formula & symmetry & case & experiment & theory & remark & result \\
\hline
ordered W₀.₅Mo₀.₅Se₂ & P3̄m1, #164 & +3% (0001) biaxial strain & - & PBE+D3(BJ) & - & ε⊥ (normal to the (0001) plane) -1.137 % \\
RuCuAl₄ & P4/mmm, #123 & +1.5% (110) biaxial strain & - & PET-OMAD-S (machine-learned potential) & - & elastic strain energy 4.560 meV per atom; average in-plane stress (σxx + σyy)/2 (tensile > 0) 2.882 GPa \\
AuCrTe₂ & P3̄m1, #164 & +1% (112̄0) biaxial strain & - & PBE & - & magnetization M 0.80 μ_B/atom \\
HfTa2WC4 & R3m & - & - & PET-MAD-S 1.6 (machine-learned potential) & without LO-TO splitting & highest Γ-point phonon frequency 660 cm⁻¹ \\
MgCd₂SSe₂ & Imm2, #44 & -1.2% (001) biaxial strain & - & PET-OMAD-S (machine-learned potential) & - & volume per atom 26.0 A^3/atom \\
TaNb3AsP3 & Pmm2 & +1.5% uniaxial strain along [100], other dimensions held & - & MACE-MPA-0 (machine-learned potential) & - & elastic strain energy 3.858 meV per atom; uniaxial stress (+ tensile, − compressive) 5.018 GPa \\
GaAlNP & Pmm2, #25 & +0.5% (010) biaxial strain & - & MACE-MPA-0 (machine-learned potential) & - & volume per atom 15.4 A^3/atom \\
KLaHfTiO₆ & F4̄3m, #216 & - & - & r2SCAN & doubtful & CBM effective mass 0.67 m_e \\
RbAlSiO₄ & P6₃, #173 & +1.5% uniaxial deformation along [112̄0] & - & HSE06@PBE & - & calculated band gap 6.16 eV \\
TaNbO₅ & Pm, #6 & - & - & HSEsol & - & calculated direct band gap 4.160 eV \\
D022 VNi3 & I4/mmm & - & volume 11.14 Å³/atom (diffraction) & PBEsol & - & volume per atom 10.8 A^3/atom \\
Hf₂Ta₃C₅ & R3̄m, #166 & +0.5% uniaxial deformation along [11̄00] & - & PET-OMat-S (machine-learned potential) & - & elastic strain energy 0.385 meV per atom; uniaxial stress (+ tensile, − compressive) 2.115 GPa \\
Na4Mn4PAs3 & P4mm & +1.6% biaxial strain in the (100) plane, other dimensions held & - & PBEsol & - & magnetization M 0.00 μ_B/atom \\
BiSbSTe₂ & - & sheet, biaxially strained in plane by +1% & - & PBE & - & ionization energy 5.29 eV \\
wurtzite AlP & P6₃mc, #186 & - & - & LDA & without LO-TO splitting & highest Γ-point phonon frequency 440 cm⁻¹ \\
Ga4PAs3 & Cm & - & - & r2SCAN & - & ΔHf -0.47 eV per atom \\